## Pb2TiSnO6 [P4/mmm]
GAM results
remark: doubtful
hole mass (harmonic mean over directions): 1.683 m_e

## SnSiS2Se2 [P1]
BEEF-vdW results
hole mass (harmonic mean over directions): 0.581 m_e

## C3NH5Br [P-1], sheet, 2L
LDA results
hole mass (harmonic mean over directions): 5.767 m_e

## Ge6TeSeS4 [Cm]
rev-vdW-DF2 results
remark: doubtful
hole mass (harmonic mean over directions): 0.170 m_e

## ZnP2 [Pna21]
PBEsol results
hole mass (harmonic mean over directions): 0.385 m_e
measured: ZnP2 (P21/c): hole mass 4.27 m_e (along a, exciton reflectivity and transmission spectra)

## CdZn2STeSe [Cm]
r2SCAN results
hole mass (harmonic mean over directions): 0.277 m_e
energy of mixing from CdZn2STe2 and CdZn2SSe2 in the P3m1 structure: 6.937 meV/atom

## ordered AgTe0.5S1.5 [Cc]
PBEsol results
hole mass (harmonic mean over directions): 0.763 m_e

## Hf3TiS4Se4 [Cm], sheet, 2L
rVV10 results
remark: doubtful: the gap is so narrow that the bands may be inverted
hole mass (harmonic mean over directions): 0.181 m_e

## Sr8BiSb3O2 [Amm2]
PBEsol+D3(BJ) results
hole mass (harmonic mean over directions): 0.236 m_e

## Ba2In3GaO8 [R-3m]
PBEsol+D3 results
remark: doubtful
hole mass (harmonic mean over directions): 2.658 m_e

## Na3LaCl6 [R-3]
PBEsol results
hole mass (harmonic mean over directions): 3.321 m_e
shear modulus (Hill average): 8.33 GPa
Young's modulus (Hill average): 21.92 GPa
elastic constant C11: 26.33 GPa
elastic constant C12: 12.78 GPa

## Sr2Ag4Te3S [Amm2]
LDA results
hole mass (harmonic mean over directions): 0.501 m_e

## K4Li2AlGaP4 [I222]
HSE06 results
remark: doubtful
hole mass (harmonic mean over directions): 1.579 m_e

## CdHgZnSe3 [Cm]
r²SCAN+SOC results
hole mass (harmonic mean over directions): 0.131 m_e

## Li2SiF6 [P321]
optB88-vdW results
remark: doubtful
hole mass (harmonic mean over directions): 4.919 m_e

## tetragonal BiOCl [P4/nmm]
rSCAN results
hole mass (harmonic mean over directions): 1.011 m_e